Calculated properties

Task: estimate the HSE06 result for Ag2AsHSe4 in P1.
Answer: computed minimum direct energy gap 1.49 eV and computed band gap with SOC 1.37 eV

Experiment gives NaIO3 (Pnma) a formation enthalpy of -481.8 kJ/mol (298.15 K, National Bureau of Standards evaluation of thermochemical measurements). Experiment gives NaIO3 (orthorhombic, Pnma) a density of 4.28 g/cm³ (298 K).
Q: What does r2SCAN give for sodium iodate in P63?
A: The E above hull is 30 meV atom⁻¹, the crystal binding energy relative to isolated atoms is 3.10 eV/atom, the crystallographic density D_x is 3.96 g/cm^3 and the DFT+SOC formation energy is -0.913 eV/atom.

Q: What does r2SCAN+rVV10 give for CsAgMgS2 in Cmme?
A: The second-order elastic constant C11 is 54.7 GPa, the second-order elastic constant C12 is 11.3 GPa, the second-order elastic constant C13 is 16.8 GPa, the second-order elastic constant C22 is 41.8 GPa, the second-order elastic constant C23 is 19.9 GPa and the second-order elastic constant C33 is 44.0 GPa.

Task: estimate the r2SCAN result for Ti9Ta4Al11 in Cmmm.
Answer: NN Ti–Ta separation 2.71 Å, smallest aluminum–aluminum separation d_min 2.76 Å and smallest titanium–titanium separation d_min 2.79 Å